{"formula": "KLaHf2O6", "sg": "Amm2", "xc": "HSE06", "theoretical VBM–CBM gap [eV]": 5.10}
{"formula": "In2Al3BN6", "sg": "P3m1", "xc": "MACE-MPA-0 (machine-learned potential)", "second-order elastic constant C11 [GPa]": -151.8, "second-order elastic constant C12 [GPa]": 497.1, "second-order elastic constant C13 [GPa]": 90.20, "second-order elastic constant C33 [GPa]": 359.0, "second-order elastic constant C44 [GPa]": 44.27}
{"formula": "B2NP", "sg": "P-4m2", "xc": "LDA", "remark": "without LO-TO splitting", "top zone-centre optical mode [cm^-1]": 923}
{"formula": "NbW2ReS8", "sg": "Pmm2", "case": "uniaxial strain ∥ [001]: -0.8%", "xc": "rev-vdW-DF2", "a-axis length [Å]": 3.186, "b-axis length [Å]": 12.40, "c-axis length [Å]": 5.468, "ρ_calc [g/cm^3]": 6.942, "mean nearest-neighbour (NN) spacing [Å]": 2.409, "shortest center-to-vertex distance in the Re coordination polyhedron [Å]": 2.394}
{"formula": "TaZr2N3", "sg": "I4/mmm", "xc": "PET-OMat-S (machine-learned potential)", "formation energy [eV per atom]": -1.51}
{"formula": "AlIn5SbAs5", "sg": "Pm", "xc": "PBEsol", "formation energy [eV per atom]": -0.20}
{"formula": "ordered Sr0.5Ca0.5Cd2Sb2", "sg": "P-3m1", "case": "-1% isotropic strain within the (0001) plane", "xc": "MACE-MPA-0 (machine-learned potential)", "ΔE vs. the undeformed cell [meV atom⁻¹]": 1.514, "direction-averaged in-plane stress σ_ip (positive for tension) [GPa]": -0.803}
{"formula": "CdZnNI", "sg": "R3m", "xc": "PBEsol", "theoretical VBM–CBM gap [eV]": 0.00}
{"formula": "double perovskite strontium copper tungstate", "case": "uniaxial strain ∥ [100]: +1.5%", "xc": "PBE", "cell volume per atom [Å3/atom]": 12.9, "experiment": "unstrained Sr2CuWO6 (I4/m): volume 12.40 Å³/atom (diffraction)"}
{"formula": "Sc2AuZnGe2", "sg": "Pmm2", "xc": "PBEsol", "formation energy [eV per atom]": -0.64}
{"formula": "MoReS4", "case": "sheet", "xc": "LDA (VWN)", "N(E) within ~0.2 eV of E_F [states/eV per atom]": 0.478}
{"formula": "Ag3Zn3Sn2", "sg": "Pm", "case": "+1% biaxial strain in the (010) plane", "xc": "PBEsol", "N(E) within ~0.2 eV of E_F [states/eV per atom]": 0.288, "ΔE vs. the undeformed cell [meV atom⁻¹]": 0.854, "direction-averaged in-plane stress σ_ip (positive for tension) [GPa]": 0.893}
{"formula": "Ni6MoSi6", "sg": "P6/mmm", "case": "+2.4% equibiaxial strain in (0001), other strain components zero", "xc": "LDA", "remark": "doubtful", "N(E) within ~0.4 eV of E_F [states/eV per atom]": 0.441}
{"formula": "zirconium disulfide", "sg": "P-3m1", "case": "-1.5% isotropic strain within the (0001) plane", "xc": "PBE+D3(BJ)", "strain perpendicular to the (0001) plane [%]": 0.553}
{"formula": "cubic perovskite RbMnF3", "sg": "Pm-3m", "case": "+3% uniaxial strain along [110]", "xc": "r2SCAN", "largest atomic spin magnetic moment [μ_B]": 4.551}
{"formula": "niobium iron antimonide", "sg": "F-43m", "xc": "MACE-MPA-0+D3(BJ) (machine-learned potential)", "formation energy [eV per atom]": -0.41}
{"formula": "ordered CdS0.4Se0.4Te0.2", "sg": "I-4m2", "xc": "r2SCAN", "remark": "doubtful: it includes the strain energy of another functional's geometry", "formation energy [eV per atom]": -0.71}
{"formula": "MgCd2Se3", "sg": "P21", "case": "uniaxial strain ∥ [010]: +1%", "xc": "r2SCAN", "d_max from Cd to its first coordination shell [Å]": 2.664, "mean ε_trans [%]": -0.349}
{"formula": "PdNi3", "sg": "Cmmm", "case": "-1.2% biaxial strain in the (100) plane", "xc": "PBEsol", "theoretical VBM–CBM gap [eV]": 0.00}
{"formula": "PbI2", "case": "sheet, +2% biaxial strain in its plane", "xc": "PBE", "remark": "without LO-TO splitting", "top zone-centre optical mode [cm^-1]": 109}
{"formula": "TaTiSi", "sg": "P3212", "xc": "PET-OMat-S (machine-learned potential)", "bulk elastic modulus [GPa]": 165}
{"formula": "CaCO3", "sg": "Pnma", "xc": "r2SCAN", "a-axis length [Å]": 6.601, "b-axis length [Å]": 8.517, "c-axis length [Å]": 4.443, "ρ_calc [g/cm^3]": 2.662, "mean nearest-neighbour (NN) spacing [Å]": 1.504, "shortest center-to-vertex distance in the O coordination polyhedron [Å]": 1.283, "experiment": "a = 7.15, b = 8.48, c = 4.13 Å (diffraction, on the paper's own axes), density 2.93 g/cm³ (aragonite, mineral specific gravity)"}
{"formula": "BaSrCaMgSi2O8", "sg": "P3m1", "case": "uniaxial strain ∥ [0001]: -1.5%", "xc": "PBE", "cell volume per atom [Å3/atom]": 13.1}
{"formula": "copper selenate", "sg": "Cmcm", "case": "uniaxial strain ∥ [100]: +1.5%", "xc": "PBEsol+U", "net magnetization [μ_B/atom]": 0.17}
{"formula": "Se", "sg": "C2/m", "xc": "optB86b-vdW", "avg. Fermi velocity v_F [10⁵ m/s]": 5.615, "total energy with respect to the P3221 structure [meV atom⁻¹]": 103.2}
{"formula": "AlSn", "sg": "Pm-3m", "xc": "PBE", "remark": "doubtful", "total energy with respect to the C2/m structure [meV atom⁻¹]": 42.89}
{"formula": "AlN", "sg": "P-6m2", "xc": "rSCAN", "cell volume per atom [Å3/atom]": 8.8, "experiment": "AlN (P63mc): volume 10.43 Å³/atom (diffraction)"}
{"formula": "tin monoxide", "sg": "Pmn21", "case": "uniaxial strain ∥ [001]: +2%", "xc": "PBE+D3(BJ)", "a-axis length [Å]": 3.338, "b-axis length [Å]": 5.683, "ρ_calc [g/cm^3]": 5.910, "mean nearest-neighbour (NN) spacing [Å]": 2.147, "shortest center-to-vertex distance in the O coordination polyhedron [Å]": 2.147, "d_max from O to its first coordination shell [Å]": 2.158, "experiment": "unstrained SnO (P4/nmm): density 6.45 g/cm³ (given as specific gravity)"}
{"formula": "h-BN", "sg": "P63/mmc", "xc": "LDA", "cell volume per atom [Å3/atom]": 8.8, "experiment": "volume 9.04 Å³/atom (diffraction)"}
{"formula": "zinc phosphide", "sg": "Pn-3m", "xc": "HSE06", "theoretical VBM–CBM gap [eV]": 0.00, "experiment": "Zn3P2 (P42/nmc): band gap 1.5 eV (300 K, direct)"}
{"formula": "LaScAl2O6", "sg": "Imm2", "case": "P = 4.5 GPa", "xc": "PBE0", "theoretical VBM–CBM gap [eV]": 6.25}
{"formula": "GaP", "sg": "R-3m", "case": "-1.6% biaxial strain in the (10-10) plane", "xc": "PBE", "remark": "without LO-TO splitting", "top zone-centre optical mode [cm^-1]": 463, "experiment": "unstrained GaP (F-43m): highest zone-centre phonon 364.2 cm⁻¹ (far-infrared ellipsometry)"}